Simulation summary

According to r²SCAN with independent particles and HSE06's gap, at long wavelengths, ZnLu₂S₄ in #166 (gap: HSE06, wavelength: 400, thickness: 500) has an index of refraction n(λ → ∞) at the independent-particle level of 2.39 and a long-wavelength birefringence in the independent-particle approximation of 0.008. According to r²SCAN with independent particles and G0W0's gap, at long wavelengths, Ta2O3Cl3 in Amm2 (gap: G0W0, wavelength: 428, thickness: 500) has an index of refraction n(λ → ∞) at the independent-particle level of 1.88 and a long-wavelength birefringence in the independent-particle approximation of 0.171. According to r²SCAN with independent particles and HSE06's gap, at long wavelengths, calcium metaniobate (CaNb₂O₆) in #147 (gap: HSE06, wavelength: 589, thickness: 500) has an index of refraction n(λ → ∞) at the independent-particle level of 2.05 and a long-wavelength birefringence in the independent-particle approximation of 0.225. Experimentally, CaNb2O6 (Pbcn) has a refractive index of 2.19 (along c, immersion in S-Se melts). According to r²SCAN with independent particles and HSE06's gap, at long wavelengths, Cd2TiNbO6 in R-3 (gap: HSE06, wavelength: 589, thickness: 500) has an index of refraction n(λ → ∞) at the independent-particle level of 2.19 and a long-wavelength birefringence in the independent-particle approximation of 0.002. At the r²SCAN with independent particles and HSE06's gap, at long wavelengths level, calcium metatantalate (CaTa₂O₆) in #162 (gap: HSE06, wavelength: 589, thickness: 500) shows an index of refraction n(λ → ∞) at the independent-particle level of 1.98 and a long-wavelength birefringence in the independent-particle approximation of 0.135. At the r²SCAN+U with independent particles and HSE06's gap, at long wavelengths level, chromium niobate (CrNbO₄) in #109 (gap: HSE06, wavelength: 193, thickness: 500) shows an index of refraction n(λ → ∞) at the independent-particle level of 2.31 and a long-wavelength birefringence in the independent-particle approximation of 0.104. At the r²SCAN with independent particles and r²SCANh's gap, at long wavelengths level, Ca₇C₃N₆F₈ in #12 (gap: own, wavelength: 589, thickness: 500) shows an index of refraction n(λ → ∞) at the independent-particle level of 1.67 and a long-wavelength birefringence in the independent-particle approximation of 0.313. According to r²SCAN+U with independent particles and G0W0's gap, at long wavelengths, FeYCaO₄ in #36 (gap: G0W0, wavelength: 193, thickness: 500) has an index of refraction n(λ → ∞) at the independent-particle level of 2.11 and a long-wavelength birefringence in the independent-particle approximation of 0.054. At the r²SCAN+rVV10 with independent particles and HSE06's gap, at long wavelengths level, InKBr₂ in #11 (gap: HSE06, wavelength: 589, thickness: 500) shows an index of refraction n(λ → ∞) at the independent-particle level of 2.18 and a long-wavelength birefringence in the independent-particle approximation of 1.017. At the r²SCAN with independent particles and G0W0's gap, at long wavelengths level, Sn₂₇O₅₂ in #10 (gap: G0W0, wavelength: 589, thickness: 500) shows an index of refraction n(λ → ∞) at the independent-particle level of 1.91 and a long-wavelength birefringence in the independent-particle approximation of 0.116. At the r²SCAN with independent particles and HSE06's gap, at long wavelengths level, platinum(IV) sulfide (PtS₂) in #166 (gap: HSE06, wavelength: 589, thickness: 500) shows an index of refraction n(λ → ∞) at the independent-particle level of 3.42 and a long-wavelength birefringence in the independent-particle approximation of 0.549. According to r²SCAN with independent particles and HSE06's gap, at long wavelengths, Ga₂Cd₃Si₂As₂P₂S₄ in #3 (gap: HSE06, wavelength: 532, thickness: 500) has an index of refraction n(λ → ∞) at the independent-particle level of 2.69 and a long-wavelength birefringence in the independent-particle approximation of 0.060. At the r²SCAN with independent particles and HSE06's gap, at long wavelengths level, La2W3O12 in P-421m (gap: HSE06, wavelength: 589, thickness: 500) shows an index of refraction n(λ → ∞) at the independent-particle level of 1.79 and a long-wavelength birefringence in the independent-particle approximation of 0.022. At the r²SCAN with independent particles and HSE06's gap, at long wavelengths level, AlAs3Te6 in Cm (gap: HSE06, wavelength: 2000, thickness: 500) shows an index of refraction n(λ → ∞) at the independent-particle level of 4.68 and a long-wavelength birefringence in the independent-particle approximation of 1.096. At the r²SCAN with independent particles and r²SCANh's gap, at long wavelengths level, Zr₂SrBaSeS₅ in #26 (gap: own, wavelength: 1550, thickness: 500) shows an index of refraction n(λ → ∞) at the independent-particle level of 2.79 and a long-wavelength birefringence in the independent-particle approximation of 0.095.